First-principles data

Calculations on SnZrSr<sub>2</sub>O<sub>6</sub> (space group No. 123) with PBE yield a volume per atom of 14.2 Å3/atom.

As measured, FeSe (Cmme) has a = 5.309, b = 5.331, c = 5.487 Å (50 K, neutron powder diffraction, on the paper's own axes). As measured, unstrained FeSe (P4/nmm) has a density of 6.7 g/cm³ (300 K). Calculations on FeSe (space group No. 67) (+0.5% biaxial strain parallel to (001)) with rev-vdW-DF2 yield an a-axis lattice constant of 5.112 angstrom, a b-axis length of 5.205 angstrom, a unit-cell parameter c of 5.542 angstrom, a mass density of 6.072 g/cm3, an average nearest-neighbor distance of 2.331 angstrom and a shortest Fe–X distance (X in the first shell) of 2.331 angstrom.

Calculations on cubic spinel Cr<sub>2</sub>CdO<sub>4</sub> (spin polarisation off) with PBE+U (remark: doubtful: it includes the strain energy of another functional's geometry) yield an energy relative to the FM-initialized state of 3774 meV per Cr atom.

Calculations on rhombohedral LaAlO3 (space group R-3c) (+3% biaxial strain in the (0001) plane) with LDA yield a frequency of the lowest Γ-point optical mode (negative values denote imaginary frequencies) of 83.68 1/cm.